When Mg₂ZnO₃ [I4/mmm] is calculated with r²SCAN, the volume is 9.4 Å3/atom.
We ran r²SCAN+D3(BJ) on Zr₄TeSe₇ [P3m1] and found that its volume is 26.4 Å3/atom.
When Ba₃PtAu₂As₃ [R32] is calculated with PET-MAD-S 1.6 (machine-learned potential), the volume is 27.1 Å3/atom.
We ran HISS on BaCaNi [P2₁/m] and found that its volume is 36.0 Å3/atom.
We ran rVV10 on 1T-CrTe₂ [P-3m1] and found that its volume is 26.6 Å3/atom.
When Sn₅Si₂C [P3m1] is calculated with HSE, the volume is 26.0 Å3/atom.
When Sr2ZnO2I2 [C2/m] is calculated with PET-MAD-S 1.6 (machine-learned potential), the volume is 24.8 Å3/atom.
We ran r²SCAN on TiSiC₂ [P-4m2] (at 1.5 GPa) and found that its volume is 11.7 Å3/atom.
When Ga3Al2As4Sb [Imm2] is calculated with WC, the volume is 24.4 Å3/atom.
When Cu2HgSiSeTe3 [Cm] is calculated with PET-OMAD-S (machine-learned potential), the volume is 26.0 Å3/atom.
When ZnSn [P-6m2] is calculated with MS2, the volume is 21.1 Å3/atom.
We ran SCAN+rVV10 on MgYAu₂ [Fm-3m] and found that its volume is 19.8 Å3/atom.
We ran GGA-PBEsol on CaTe [P63/mmc] and found that its volume is 31.5 Å3/atom. Experimentally, CaTe (Fm-3m) has a volume of 31.93 Å³/atom (diffraction).
When RbLuO₂ [P6₃/mmc] is calculated with PET-OMAD-S (machine-learned potential), the volume is 15.9 Å3/atom. In the lab, RbLuO2 (R-3m) shows a volume of 15.98 Å³/atom (diffraction).
When TiAs [P4/nmm] is calculated with AM05, the volume is 16.7 Å3/atom.
When Ti₂Li [I4/mmm] is calculated with rVV10, the volume is 18.2 Å3/atom.